First-principles data

When UPS (P4/nmm) is measured, the band gap is 0 eV (a metal, no gap). HISS gives UPS in P4/nmm, tetragonal a theoretical band gap E<sub>g</sub> of 0.0 eV. DFT (r2SCAN) gives a NiBi<sub>2</sub>(001) slab in Pa-3, cubic (film thickness 9.7 Å) a theoretical band gap E<sub>g</sub> of 0.0 eV. DFT (r2SCAN) predicts that Br6Rb2W(111) surface in Fm-3m, cubic (d_slab = 17.9 Å) has a theoretical band gap E<sub>g</sub> of 0.0 eV. DFT (r2SCAN) predicts that Zr<sub>2</sub>CoNiPd<sub>2</sub>Ge<sub>3</sub> in Amm2, orthorhombic has a theoretical band gap E<sub>g</sub> of 0.0 eV. HSE12s predicts that a film, in (0001) orientation, of Mg<sub>3</sub>Bi<sub>2</sub> (thickness ≈ 14 Å) has a theoretical band gap E<sub>g</sub> of 0.6 eV. DFT (r2SCAN) predicts that Ag<sub>5</sub>Cu<sub>2</sub>Au in Pmm2, orthorhombic has a theoretical band gap E<sub>g</sub> of 0.0 eV. hybrid DFT (HSE06) gives the (110) surface of W2MoCo3 in Pmm2 (8.5 Å film) a theoretical band gap E<sub>g</sub> of 0.0 eV. DFT-LDA gives W<sub>5</sub>Ir<sub>4</sub>Ni in P4/mmm, tetragonal a theoretical band gap E<sub>g</sub> of 0.0 eV.